Q: What does MACE-MPA-0 (machine-learned potential) give for In₂GaN₂As (space group P3m1) (strained +4.5% in shear between [11̄00] and [112̄0]) (remark: without LO-TO splitting)?
A: The highest Γ-point phonon frequency is 536 1/cm.

Task: estimate the r2SCAN meta-GGA result for Ba₂OTe (space group P4/nmm) (remark: without LO-TO splitting).
Answer: highest Γ-point phonon frequency 372 1/cm

Task: estimate the r2SCAN+D3(BJ) result for FrNa₂AsS₄ (space group I4̄2m) (remark: without LO-TO splitting).
Answer: highest Γ-point phonon frequency 407 1/cm

Q: What does r2SCAN+rVV10 give for SnTe (space group Pnma) (-3% biaxial strain in (100), no Poisson relaxation) (remark: without LO-TO splitting)?
A: The highest Γ-point phonon frequency is 141 1/cm.

Q: What does HSE06 hybrid DFT give for Ta₆CN₂ (space group P312) (remark: without LO-TO splitting)?
A: The highest Γ-point phonon frequency is 705 1/cm.

Task: estimate the r2SCAN meta-GGA result for Cu₃In (space group Pm3̄m) (at the lattice parameters of Ag₃In) (remark: without LO-TO splitting).
Answer: highest Γ-point phonon frequency 89 1/cm

Task: estimate the r2SCAN meta-GGA result for Ba₂Ag (space group I4/mcm) (at the lattice parameters of Ca₂Ag) (remark: without LO-TO splitting).
Answer: highest Γ-point phonon frequency 140 1/cm

Task: estimate the PET-OMat-S (machine-learned potential) result for ScPdGa (space group P-6m2) (remark: without LO-TO splitting).
Answer: highest Γ-point phonon frequency 218 1/cm

Q: What does r2SCAN meta-GGA give for Sn2OFBr (space group Cmme) (+1.8% shear strain between [010] and [001]) (remark: without LO-TO splitting)?
A: The highest Γ-point phonon frequency is 427 1/cm.

Q: What does PET-OMAD-S+D3(BJ) (machine-learned potential) give for SrI₂ (space group R3̄m) (remark: without LO-TO splitting)?
A: The highest Γ-point phonon frequency is 138 1/cm.

Task: estimate the DFT (PBEsol) result for Hf4InGa (space group C2/m) (on the lattice of Ti4InGa) (remark: without LO-TO splitting).
Answer: highest Γ-point phonon frequency 256 1/cm

Task: estimate the DFT-LDA result for BaBi₂S₄ (space group R3̄m) (at the lattice parameters of SrBi₂S₄) (remark: without LO-TO splitting).
Answer: highest Γ-point phonon frequency 282 1/cm

Q: What does MACE-MPA-0 (machine-learned potential) give for Pd₃Ag (space group Pm3̄m) (-1.5% isotropic strain within the (001) plane) (remark: without LO-TO splitting)?
A: The highest Γ-point phonon frequency is 187 1/cm.

Task: estimate the r2SCAN meta-GGA result for 10H-SiC (space group P3m1) (-0.5% isotropic strain within the (101̄0) plane) (remark: without LO-TO splitting).
Answer: highest Γ-point phonon frequency 976 1/cm
When unstrained SiC (3-layer polytype, F-43m) is measured, the highest zone-centre phonon is 795 cm⁻¹ (Raman).

Task: estimate the r2SCAN meta-GGA result for chalcopyrite CuAlTe₂ (-3% isotropic strain within the (100) plane) (remark: without LO-TO splitting).
Answer: highest Γ-point phonon frequency 327 1/cm

Q: What does r2SCAN meta-GGA give for Cs₂BaCd₂Se₄ (space group C2/m) (uniaxial strain ε = +1.2% along [100]) (remark: without LO-TO splitting)?
A: The highest Γ-point phonon frequency is 193 1/cm.

Task: estimate the DFT (PBEsol) result for ZrTiWSi₆ (space group P2) (remark: without LO-TO splitting).
Answer: highest Γ-point phonon frequency 411 1/cm

Task: estimate the MACE-MPA-0 (machine-learned potential) result for ZrNi₆Al (space group P4/mmm) (remark: without LO-TO splitting).
Answer: highest Γ-point phonon frequency 288 1/cm

Task: estimate the PET-OMat-S+D3(BJ) (machine-learned potential) result for Mg₃MnSe₂Te₂ (space group R3m) (remark: not the ground state; without LO-TO splitting).
Answer: highest Γ-point phonon frequency 315 1/cm

Task: estimate the r2SCAN meta-GGA result for Y₆N₃S₂O (space group C2/m) (at the lattice parameters of Sc₆N₃S₂O) (remark: without LO-TO splitting).
Answer: highest Γ-point phonon frequency 600 1/cm

Task: estimate the r2SCAN meta-GGA result for YCuTe₂O₈ (space group P1̄) (remark: doubtful: this method may have relaxed the cell to another structure than the given one; without LO-TO splitting).
Answer: highest Γ-point phonon frequency 775 1/cm

Task: estimate the HSE06 hybrid DFT result for PtS (space group P4₂/mmc) (-1.5% uniaxial deformation along [100], cell otherwise fixed) (remark: without LO-TO splitting).
Answer: highest Γ-point phonon frequency 490 1/cm

Task: estimate the PET-OMAD-S (machine-learned potential) result for Sc4SiSe3 (space group I4/mmm) (+2% uniaxial strain along [100], other dimensions held) (remark: without LO-TO splitting).
Answer: highest Γ-point phonon frequency 364 1/cm

Q: What does HSE06 hybrid DFT give for MgLaCu2 (space group Fm-3m) (remark: without LO-TO splitting)?
A: The highest Γ-point phonon frequency is 194 1/cm.

Task: estimate the DFT (PBEsol) result for ordered In₀.₂₅Al₀.₇₅Sb (space group Pmm2) (uniaxial strain ε = +0.8% along [100]) (remark: without LO-TO splitting).
Answer: highest Γ-point phonon frequency 322 1/cm

Q: What does DFT (PBEsol) give for ScNi₆P₄ (space group P6̄m2) (remark: without LO-TO splitting)?
A: The highest Γ-point phonon frequency is 423 1/cm.

Task: estimate the DFT (PBEsol) result for MgLaScIn (space group F-43m) (remark: without LO-TO splitting).
Answer: highest Γ-point phonon frequency 213 1/cm

Task: estimate the rVV10 result for Cu₂CrS₄ (space group P4̄2m) (-1% isotropic strain within the (001) plane) (remark: without LO-TO splitting).
Answer: highest Γ-point phonon frequency 456 1/cm

Q: What does r2SCAN meta-GGA give for δ′-NbN (space group P6₃/mmc) (uniaxial strain ε = -0.75% along [11̄00]) (remark: without LO-TO splitting)?
A: The highest Γ-point phonon frequency is 667 1/cm.

Q: What does rVV10 give for MgGeTe2 (space group P63mc) (remark: without LO-TO splitting)?
A: The highest Γ-point phonon frequency is 267 1/cm.

Q: What does HSE06 hybrid DFT give for CaZrIr₂ (space group P4/mmm) (-3% isotropic strain within the (001) plane) (remark: without LO-TO splitting)?
A: The highest Γ-point phonon frequency is 266 1/cm.

Task: estimate the HSE06 hybrid DFT result for Sc₂PdAg (space group P4/mmm) (remark: without LO-TO splitting).
Answer: highest Γ-point phonon frequency 249 1/cm